HSE06 gives Cd2AgCuBa2S5 (Cm, #8) (+2.25% (001) biaxial strain) a computed direct gap Eg,dir of 1.915 eV, an E(ε) − E(0) of 6.381 meV/atom and an average in-plane stress (tensile positive) of 1.838 GPa. r²SCAN-L gives LT-PtTiGe (at p = 3 GPa) a computed direct gap Eg,dir of 1.837 eV. HISS+SOC predicts that Al3In2As3P2 (R3m, #160) has a computed direct gap Eg,dir of 2.523 eV. HSE06 gives CZTS (I-42m, #121) a computed direct gap Eg,dir of 1.161 eV. WC gives RhLiRbCsBr6 (P3m1, #156) (+3% (11-20) biaxial strain) a computed direct gap Eg,dir of 1.459 eV. HSE06 predicts that akimotoite (magnesium metasilicate) (shear strain of +2.25% between the [11-20] and [0001] directions) has a computed direct gap Eg,dir of 8.291 eV, an E(ε) − E(0) of 1.466 meV/atom and a shear stress σs of 2.392 GPa. As measured, unstrained MgSiO3 (enstatite, Pbca) has a band gap of 8.8 eV (300 K, normal-incidence specular reflectance). HSE12 gives Si2GeSSe5 (P3m1, #156) a computed direct gap Eg,dir of 1.624 eV. SOGGA gives chalcopyrite lithium gallium selenide a computed direct gap Eg,dir of 2.106 eV. As measured, it has a band gap of 3.3 eV (powder, diffuse reflectance). HISS predicts that InBNAs (R3m, #160) (shear strain of +1.5% between the [1-100] and [0001] directions) (remark: doubtful) has a computed direct gap Eg,dir of 0.522 eV. LDA gives 1T-PtS2 (P-3m1) (+1.5% biaxial strain in the (10-10) plane) a computed direct gap Eg,dir of 0.788 eV. LDA predicts that magnesium cyanamide (R-3m, #166) (+1% (0001) biaxial strain) has a computed direct gap Eg,dir of 4.412 eV. mTASK predicts that ZnBeSeTe (P3m1, #156) has a computed direct gap Eg,dir of 2.761 eV.